Computed values

At the hybrid DFT (HSE06) level, orthorhombic Ag1 Li1 S1 (Fddd) shows a calculated band gap of 2.22 eV.
At the DFT (r2SCAN) level, rhombohedral As2 Sb1 Sn1 (R-3m) shows a magnetic moment of 0.00 μB/atom.
At the DD-r²SCANH with spin-orbit coupling level, orthorhombic Ba1 Mg1 S4 Si1 (I222) shows an excess of the least direct gap over the band gap by DD-r2SCANH of 0.00 eV.
According to DFT (r2SCAN), NaNi3AlO5 (P2/m) has a formation energy of -1.78 eV/atom.
In the lab, GaCl3 (phase not stated) shows a density of 2.47 g/cm³ (298 K). At the r²SCAN+D4 level, monoclinic gallium trichloride (C2/m) shows a density of 2.51 g/cm³ and an energy above competing phases of -255 meV/atom.
In the lab, Tl2CrO4 (Pnma) shows a formation enthalpy of -225.8 kcal/mol, or -1.399 eV/atom (298 K). At the DFT (PBE) level, Tl2CrO4 (C2/m) (no spin) shows a formation energy of -1.49 eV/atom.
According to DFT (r2SCAN), monoclinic As2 Ba2 Mn2 O1 (C2/m) has a largest atomic moment of 3.62 μB, a magnetisation of 0.00 T and a lead of parallel spins over the best other order of -292 meV per magnetic atom.
At the DFT (r2SCAN) level, monoclinic C2 Ce1 Ni1 (Cc) shows a density of 7.03 g/cm³, an energy above competing phases of 16 meV/atom, a cohesive energy of 6.29 eV/atom and a states at Fermi level of 0.58 per eV per atom.
According to a learned potential, on a structure that the potential relaxed and DFT didn't, monoclinic Ce1 La2 O5 (C2/m) has a volume by a learned potential, on a structure that it relaxed and DFT didn't of 15.52 Å³ per atom, a formation energy by a learned potential, on a structure that it relaxed and DFT didn't of -3.756 eV per atom and an energy above rivals by a learned potential, on a structure that it relaxed and DFT didn't of 19 meV per atom.
In the lab, Ba3V2O8 (R-3m) shows a volume of 15.79 Å³/atom (diffraction). According to r²SCANh, gurimite (barium orthovanadate) has a volume of 15.8 Å³/atom.
At the DFT (r2SCAN) level, VCrB3 (Cmcm) (no spin) shows a formation energy of -0.63 eV/atom.
At the r²SCAN+rVV10 level, monoclinic Bi1 Se3 Y1 (P2_1/m) shows a density of 6.13 g/cm³ and a cohesive energy of 4.28 eV/atom.